Computed values

rock-salt RbI (space group Fm-3m) | HSE06 hybrid DFT | calculated min. direct gap 4.925 eV [lab value: band gap = 6.1 eV (rocksalt)]
RuZn6 (space group Fm-3m) | HSE06 hybrid DFT | density of electronic states g(E) within roughly 0.2 eV on either side of the Fermi level 0.327 states/eV per atom
Ba2Ga3Si (space group P6/mmm), -3% biaxial strain in the (11-20) plane | HSE06 hybrid DFT | mean atomic volume 26.7 Å3/atom
tetragonal PdNiSn (space group P4/nmm) | DFT-LDA | ΔEf -0.36 eV atom⁻¹